[r2SCAN+U+rVV10] Cs₂KMnF₆ (space group I4/mmm) (remark: the magnetic order is undecided): maximum local magnetic moment = 3.30 μ_B, magnetisation μ0M = 0.26 T, FM stabilisation energy against the most favourable competing order = 0.0 meV per magnetic atom
[DFT-r2SCAN] Cs2NaVF6 (space group R-3m): maximum local magnetic moment = 1.54 μ_B, magnetisation μ0M = 0.00 T
[DFT-r2SCAN] Eu2ZnH4Br2 (space group C2): maximum local magnetic moment = 6.74 μ_B, magnetisation μ0M = 1.02 T, FM stabilisation energy against the most favourable competing order = 1 meV per magnetic atom
[DFT-r2SCAN] La₂Ni₇ (space group P6₃/mmc) (remark: the magnetic order is undecided): maximum local magnetic moment = 0.47 μ_B, magnetisation μ0M = 0.12 T, abs(P(EF)) = 39 %, FM stabilisation energy against the most favourable competing order = 0.0 meV per magnetic atom; vs observed: ordered moment 0.12 μB (hexagonal Ce2Ni7 type, single crystal, for Ni, magnetization), saturation moment per atom 0.06778 μB (polycrystal, in a saturating field, 5 K, magnetisation to 9 T)
[r2SCAN+U] Sr₂MnVO₆ (space group Fm-3m): maximum local magnetic moment = 3.40 μ_B, magnetisation μ0M = 0.00 T, abs(P(EF)) = 0.0 %, FM stabilisation energy against the most favourable competing order = -6 meV per magnetic atom
[DFT-r2SCAN] La₂Fe₂Co₁₂Pt₃ (space group R3m): maximum local magnetic moment = 3.01 μ_B, magnetisation μ0M = 1.16 T, abs(P(EF)) = 66 %, FM stabilisation energy against the most favourable competing order = 74 meV per magnetic atom
[DFT-r2SCAN] RuIrZn₂ (space group Fm-3m): maximum local magnetic moment = 0.88 μ_B, magnetisation μ0M = 0.28 T, abs(P(EF)) = 70 %, FM stabilisation energy against the most favourable competing order = 45 meV per magnetic atom
[r2SCAN+U] ordered Ba₀.₂₅Sr₀.₇₅MnO₃ (space group P-6m2): maximum local magnetic moment = 2.54 μ_B, magnetisation μ0M = 0.00 T, FM stabilisation energy against the most favourable competing order = -67 meV per magnetic atom
[DFT-r2SCAN] K₂CuO₂ (space group Immm): maximum local magnetic moment = 0.58 μ_B, magnetisation μ0M = 0.00 T, FM stabilisation energy against the most favourable competing order = -9.7 meV per magnetic atom
[DFT-r2SCAN] La₂YZr₂Si₄ (space group P2₁/c): maximum local magnetic moment = 0.24 μ_B, magnetisation μ0M = 0.09 T, abs(P(EF)) = 1 %, FM stabilisation energy against the most favourable competing order = 4 meV per magnetic atom
[DFT-r2SCAN] Sr₂CuO₂F₂ (space group Cmce): maximum local magnetic moment = 0.50 μ_B, magnetisation μ0M = 0.00 T, FM stabilisation energy against the most favourable competing order = -73 meV per magnetic atom
[DFT-r2SCAN] Gd₂OsB₆ (space group Pbam): maximum local magnetic moment = 6.97 μ_B, magnetisation μ0M = 1.66 T, abs(P(EF)) = 64 %, FM stabilisation energy against the most favourable competing order = 5 meV per magnetic atom